DFT results

According to HSE06@PBE, a rutile hafnia(100) slab [P4₂/mnm] (9.7 Å thin film) has an ionization energy of 9.0 eV.
According to GGA-PBE, a RuPdNiSi₆(100) slab [I4mm] (3.9 Å thin film) has a surface energy of 1.1 J/m2.
At the GGA-PBEsol level, SnGeSi₄O₁₂ [C2] shows a highest zone-centre vibration of the computed cell of 1146 cm⁻¹.
According to GGA-PBE, a FeB-type titanium monosilicide(100) slab (9.7 Å thin film) has a work function of 2.9 eV.
At the MACE-MPA-0+D3(BJ) (machine-learned potential) level, hexagonal lanthana [P-3m1] shows a volume of 16 Å³/atom. Measurements on La2O3 (Ia-3) find a volume of 18.62 Å³/atom (diffraction).
At the DFT-LDA level, an ordered In₀.₅Ga₀.₅As(010) slab [Cm] (10.5 Å thin film) (remark: doubtful: it includes the strain energy of another functional's geometry) shows a surface energy of 0.7 J/m2.
At the GGA-PBE level, a (10-10) slab of platinum ditelluride (PtTe₂) [P-3m1] (3.5 Å thin film) shows an ionization energy of 4.6 eV.
According to r²SCAN, a (110) slab of hawleyite (cadmium sulphide) (10.3 Å thin film) has a calculated smallest direct gap of 1.988 eV. As measured, bulk CdS (sphalerite, F-43m) has a band gap of 2.4 eV.